Computed values

compound & space group & case & method & result & lab value \\
\hline
YAgS₂ & R-3m & - & DFT (PBEsol) & calculated VBM–CBM gap 1.86 eV & - \\
BaZn(CO3)F2 & P63/m & no spin & r²SCAN+rVV10 & calculated density 5.10 g/cm^3; E_coh 5.37 eV atom⁻¹ & - \\
SrBe₃O₄ & P-62c & - & hybrid DFT (HSE06) & calculated VBM–CBM gap 5.72 eV & - \\
Fe₄ZrN₅ & R3m & - & DFT (r2SCAN) & magnetization M 0.00 μB/atom & - \\
RbScSiO₄ & P6₃ & - & DFT (r2SCAN) & magnetization M 0.00 μB/atom & - \\
MgMnHg2 & Fm-3m & transition: Curie & PBE linear response, mean field & linear-response mean-field estimate of the Curie point 445 K & - \\
RbBeP & P4/nmm & - & r²SCAN+rVV10 & volume 21.0 Å^3/atom & - \\
gadolinium disulfide (GdS₂) & P2₁/c & - & DFT (PBE) & calculated VBM–CBM gap 0.51 eV & - \\
PbAuO₂ & P-1 & - & hybrid DFT (HSE06) & calculated minimum direct band gap 1.91 eV & - \\
Li₃AlP₂ & Ibam & - & r²SCAN with spin-orbit coupling & ΔSO (r2SCAN+SOC) 0.052 eV; spin splitting at the top of the valence band with the r2SCAN meta-GGA 0.000 meV; Rashba parameter at the VBM (r2SCAN) 0.00 eV Å; r2SCAN spin splitting at the conduction band minimum 0.000 meV; Rashba parameter at the conduction band minimum (r2SCAN) 0.00 eV Å & - \\
α-ditantalum carbide & P-3m1 & - & r²SCAN+rVV10 & calculated density 15.09 g/cm^3; E_hull (compound itself excluded from the hull) -106 meV atom⁻¹; E_coh 8.84 eV atom⁻¹; DOS at EF 0.21 per eV per atom & density 15.1 g/cm³ (298 K); Ta2C (hexagonal): cohesive energy 8.58 eV per atom (atomization energy from thermochemical data at 298 K) \\
CsSiON & Pca2₁ & - & DFT (r2SCAN) & magnetization M 0.00 μB/atom & - \\
TlYTe₂ & P6₃/mmc & - & r²SCAN+rVV10 & calculated density 6.66 g/cm^3; E_hull (compound itself excluded from the hull) 7 meV atom⁻¹; E_coh 4.16 eV atom⁻¹ & TlYTe2 (monoclinic): density 6.7 g/cm³ (X-ray density) \\
Mg5CdS6 & P-3m1 & - & r²SCANh & ΔEf -1.54 eV atom⁻¹ & - \\
Co₇Ir & Fm-3m & transition: Curie & PBE force theorem, mean field & Curie point from molecular-field theory with force-theorem exchange constants 1386 K & - \\
Pt₃S₂Br₂ & Immm & - & r²SCAN+rVV10 & volume 21.6 Å^3/atom & - \\
Fr₂BeOs(CN)₆ & Fm-3m & - & r²SCAN+rVV10 & volume 16.5 Å^3/atom & - \\
Ruddlesden–Popper KEuTiO₄ & P4/nmm & - & DFT (r2SCAN) & ΔEf -3.01 eV atom⁻¹ & - \\
NaAg₂ & Fd-3m & - & DFT (PBE) & ΔEf -0.10 eV atom⁻¹ & - \\
BaHfF6 & R-3 & - & PBE0 & calculated VBM–CBM gap 10.27 eV & - \\
LiTi₂Pd & Fm-3m & - & DFT (PBE) & volume 15.8 Å^3/atom & - \\
UAs2 & Cmmm & - & hybrid DFT (HSE06) & volume 25.4 Å^3/atom & UAs2 (P4/nmm): volume 21.15 Å³/atom (diffraction) \\
GaRhI6 & Fdd2 & - & r²SCAN+D4 & calculated density 5.63 g/cm^3; E_hull (compound itself excluded from the hull) 39 meV atom⁻¹ & - \\
antifluorite dicalcium silicide & - & - & DFT (PBEsol) & volume 29.7 Å^3/atom & - \\